HgZnC4N4S4 (I-4): theory against experiment

Lattice constant a. Experiment gives 11.08 Å, 11.091 Å (293 K, diffraction) and 11.032 Å (X-ray diffraction). Calculations give 11.13 Å with r²SCAN.

Highest zone-center phonon (calculated without LO-TO splitting). In the lab it is 2158 cm⁻¹ (powder, FTIR absorption). Calculations give 2178 cm⁻¹ with PBEsol and 2220 cm⁻¹ with r²SCAN.

Volume. In the lab it is 19.51 Å³/atom (293 K, diffraction). Calculations give 20.34 Å³/atom with r2SCAN+SOC, 20.31 Å³/atom with r²SCAN and 20.86 Å³/atom with PBEsol.